- (0001) In₃Te₂ surface (R3̄m): r2SCAN meta-GGA work function 4.21 eV
- La₂TaN₃ (Immm): r2SCAN, harmonic lowest Γ-point optical phonon frequency (r2SCAN, negative if imaginary) 100 cm⁻¹, r2SCAN wavenumber of the highest optical mode at Γ excluding the non-analytical term 634 cm⁻¹, minimum r2SCAN phonon frequency at cell-doubling zone-boundary points (negative if imaginary) -42 cm⁻¹, softest unstable phonon frequency calculated with the r2SCAN functional (negative, or 0 if there is none) -42 cm⁻¹, maximum phonon wavenumber at the r2SCAN level 827 cm⁻¹
- (100) spinel sodium tungstate surface: r2SCAN+rVV10 (remark: about 0.7 eV more on a face of like energy) E_vac − E_CBM (semilocal DFT) 1.21 eV, ionization potential (semilocal DFT) 6.92 eV
- (100) rock-salt chromium nitride surface (Fm3̄m): r2SCAN+rVV10 (remark: the crystal distorts in a learned potential) E_vac − E_CBM (semilocal DFT) 3.64 eV, ionization potential (semilocal DFT) 3.92 eV
- Ta₅Si₃N (P6₃/mcm): DFT (PBEsol) volume per atom 14.2 Å^3/atom
- Zn₄V₂O₉ (P2₁): r2SCAN+U volume per atom 12.0 Å^3/atom [measured: volume 12.17 Å³/atom (diffraction)]
- (211) Zr₄IrCu surface (I422): r2SCAN meta-GGA r²SCAN adsorption energy of F -2.812 eV
- HfTi₅N₆ (C2/m): r2SCAN meta-GGA elongation of the equilibrium morphology 1, equilibrium crystal shape (ECS) flatness 1.001, fraction of the Wulff shape covered by the predominant {hkl} family 67 %, Wulff-shape surface energy Σγ_hkl A_hkl/ΣA_hkl 1.50 J m-2, ΔE_f (5 nm particle) -1.779 eV/atom, sphericity of the equilibrium crystal shape 0.81
- (022̄1) Ti₃Bi₂ surface (R3̄m): r2SCAN meta-GGA γ_surf 1.01 J m-2
- Rb₅As₂Br₂ (Cmce): r2SCAN+rVV10 magnetization M 0.00 μB/atom
- calcium indate (Fd3̄m): r2SCAN meta-GGA theoretical density 5.55 g cm⁻³, energy relative to competing phases 15 meV atom⁻¹, cohesion energy 4.84 eV/atom
- Cs₂₄Cr₇O₂₄(AsO₄) (P1): HSE06 hybrid DFT theoretical density 4.70 g cm⁻³, energy relative to competing phases 16 meV atom⁻¹